Simulation summary

According to DFT (PBE), SrFBr (P6_3/mmc) has a calculated energy gap of 4.82 eV.

At the r²SCAN+rVV10 level, W2Zr2S5Se3 (P3m1) (on the lattice of W2Mo2S5Se3) shows a calculated energy gap of 0.00 eV.

At the HSEsol level, wurtzite magnesium telluride (P6_3mc) (-1.2% biaxial strain in the (0001) plane) shows a calculated energy gap of 3.18 eV. Experiment gives unstrained MgTe (β, wurtzite, P63mc) a band gap of 3.49 eV (direct).

According to HSE06@PBE, In2B3N5 (Fmm2) (at 1 GPa) has a calculated energy gap of 2.91 eV.

At the DFT (PBEsol) level, Pb2SnZrO6 (lead tin zirconium oxide) (P4/mmm) shows a calculated energy gap of 2.33 eV.

At the DFT (LDA) level, Ba2FeVO6 (barium iron vanadium oxide) (Pmm2) (-2.4% uniaxial strain along [100]) shows a calculated energy gap of 0.00 eV.

According to HSE06@PBE, InGaPAs (P-4m2) (-3.6% biaxial strain in the (110) plane, other dimensions held) has a calculated energy gap of 1.31 eV.

At the PBE0@PBE level, AlGaO3 (aluminum gallium oxide) (R32) shows a calculated energy gap of 6.22 eV. When AlGaO3 (alloy, R-3c) is measured, the band gap is 6.45 eV (film, XPS energy-loss onset).

At the vdW-DF-C09 level, ordered Zr0.5Ti0.5O2 (Cmmm) shows a calculated energy gap of 2.10 eV. When Zr0.5Ti0.5O2 (alloy, Pbcn) is measured, the band gap is 3.65 eV (diffuse reflectance at room temperature).

According to MS2, Y3InP4 (yttrium indium phosphide) (Pm-3m) has a calculated energy gap of 0.00 eV.

At the PBE0 level, Bi3SbSe6 (R3m) shows a calculated energy gap of 0.84 eV.

At the DFT (PBE) level, TaMoTe4 (tantalum molybdenum telluride) (P-6m2) (+2.4% biaxial strain in the (0001) plane) shows a calculated energy gap of 0.00 eV.